Simulation summary

Compound & Symmetry & Theory & SOC-corrected r2SCAN band gap [eV] & experimental value \\
\hline
CuGaGeTe$_4$ & I$\bar{4}$, #82 & r²SCAN with spin–orbit coupling & 0.18 & - \\
Cl$_8$MgTl$_6$ & Fm$\bar{3}$m, #225 & r²SCAN with spin–orbit coupling & 2.70 & - \\
Ba2SrSnS4 & Imma & r²SCAN with spin–orbit coupling & 1.88 & - \\
K4BaGe3O9 & C2 & r²SCAN with spin–orbit coupling & 4.07 & - \\
MgP$_4$ & P4$_1$2$_1$2, #92 & r²SCAN with spin–orbit coupling & 1.67 & - \\
CoP$_3$Si$_3$ & P2$_1$, #4 & r²SCAN with spin–orbit coupling & 1.47 & band gap = 1.46 eV (powder, diffuse reflectance) \\
orthorhombic Li$_4$S$_4$Sn & - & r²SCAN with spin–orbit coupling & 2.86 & band gap = 3.54 eV (orthorhombic) \\
Au$_3$Cs$_2$F$_{12}$Li & R$\bar{3}$, #148 & r²SCAN with spin–orbit coupling & 2.83 & - \\
C$_4$H$_{11}$NO$_4$ & Pca2$_1$, #29 & r²SCAN with spin–orbit coupling & 5.23 & - \\
H$_7$KMg$_2$Rb$_2$ & I4/mmm, #139 & r²SCAN with spin–orbit coupling & 3.94 & - \\
chalcopyrite GeSb$_2$Zn & - & r²SCAN with spin–orbit coupling & 0.00 & - \\
O$_6$PdV$_2$ & C2/m, #12 & r²SCAN with spin–orbit coupling & 0.37 & - \\